First-principles data

| crystal | symmetry | system | functional | remark | theoretical band gap [eV] | measured |
|---|---|---|---|---|---|---|
| monoclinic ordered In₀.₅Al₀.₅S | Cm, no. 8 | - | HSE06 hybrid DFT | - | 1.4 | - |
| trigonal CdGeO₆Te | P312, no. 149 | - | GW (G₀W₀@HSE06) | - | 4.9 | - |
| rhombohedral N₂O₂Pt | R3̄m, no. 166 | - | HSE06 hybrid DFT | - | 3.3 | - |
| rhombohedral GaS | R3̄m, no. 166 | biaxially strained by -2% in the (101̄0) plane | MN12-SX | - | 2.5 | GaS (3-layer polytype, R-3m): band gap 2.55 eV (film, room-temperature photoluminescence) |
| K2S3 | Cmc21 | +1.6% uniaxial strain along [100] | HSE12 | - | 2.8 | - |
| monoclinic Co₂NZr₈ | C2/m, no. 12 | uniaxial strain ∥ [010]: +2.4% | MS1 | - | 0.0 | - |
| orthorhombic CO | Pnma, no. 62 | under 0.5 GPa pressure | SCAN0 | - | 8.4 | - |
| monoclinic HfNi₃P₄PdTi₂ | Pm, no. 6 | (001) biaxial strain, ε_∥ = +2%, ε_⊥ = 0 | MGGAC | - | 0.0 | - |
| cubic Ca₂FeHfO₆ | Fm3̄m, no. 225 | - | HSE12 | - | 0.0 | - |
| rhombohedral ordered Cd₀.₂₅Hg₀.₇₅S | R3m, no. 160 | uniaxial strain ∥ [112̄0]: +1.2% | HSE06 hybrid DFT | - | 0.7 | - |
| trigonal Pt₃S₈Ti | P3̄m1, no. 164 | - | rev-vdW-DF2 | - | 0.0 | - |
| tetragonal Cr₃O₁₀Sr₄ | I4/mmm, no. 139 | biaxially strained by +0.8% in the (001) plane | r2SCAN meta-GGA | not the ground state | 0.0 | - |
| orthorhombic As₃In₄N | Pmm2, no. 25 | - | r2SCAN meta-GGA | - | 0.0 | - |
| Ba3Sr3Ir3Al2Ga | Cm | +1.6% uniaxial strain along [010], other dimensions held | HSEsol | - | 0.0 | - |
| trigonal Br₆CaSbTl | P312, no. 149 | - | HSE06 hybrid DFT | - | 3.4 | - |
| CsK3S2 | Ibam | - | HSE06 hybrid DFT | - | 3.1 | - |
| tetragonal B₂CaFe₂ | I4/mmm, no. 139 | - | HSE06 hybrid DFT | - | 0.0 | - |
| tetragonal CrNb₈ | I4/mmm, no. 139 | - | HSE06 hybrid DFT | - | 0.0 | - |
| cyclododecasulfur (S) | - | biaxially strained by +2.4% in the (010) plane | GW (G₀W₀@r2SCAN) | - | 3.8 | unstrained S (Fddd): band gap 2.5 eV |
| CoPtBr6 | C2/m | spins alternating (010) planes | B1WC | - | 2.2 | - |
| hexagonal MoSe₂ | P6̄m2, no. 187 | - | DD-PBE0 | - | 1.4 | MoSe2 (P63/mmc): band gap 1.1 eV (n-type) |
| Mo6SnGa | P4/mmm | - | HSE06 hybrid DFT | - | 0.0 | - |
| monoclinic Fe₂Ni₃Pd₃ | Pm, no. 6 | biaxially strained by +1.5% in the (001) plane | LAK | - | 0.0 | - |
| rhombohedral O₃SnZn | R32, no. 155 | - | HSEsol | - | 3.2 | O3SnZn (phase not stated): band gap 3.5 eV (1e+20 carriers per cm³) |
| tetragonal GaNbRh₆ | P4/mmm, no. 123 | - | WC | - | 0.0 | - |
| orthorhombic ordered Ga₀.₂₅Al₀.₇₅Sb₀.₂₅P₀.₂₅As₀.₅ | Imm2, no. 44 | Imm2 configuration, 50% heteroatomic pairs | DFT (PBEsol) | - | 0.5 | - |
| trigonal O₃Pb₂Zn | P3̄m1, no. 164 | - | LMBJ | - | 0.7 | - |
| TiNb11 | Immm | at 2 GPa | r2SCAN meta-GGA | - | 0.0 | - |
| hexagonal Gd₂O₂S | - | biaxially strained by +2.25% in the (112̄0) plane | r2SCAN meta-GGA | - | 2.8 | unstrained Gd2O2S (P-3m1): optical gap 4.6 eV (roughly, at an unstated temperature) |
| trigonal IrMoO₆Ru | P3̄m1, no. 164 | P3̄m1 configuration, 0% heteroatomic pairs | optPBE-vdW | - | 0.0 | - |
| monoclinic IrMo₂O₈W | P2/m, no. 10 | - | r2SCAN meta-GGA | - | 0.0 | - |
| orthorhombic ordered Mg₀.₅Zn₀.₅GaAlO₄ | Imm2, no. 44 | biaxially strained by -1% in the (001) plane | GW (G₀W₀@r2SCAN) | - | 6.1 | - |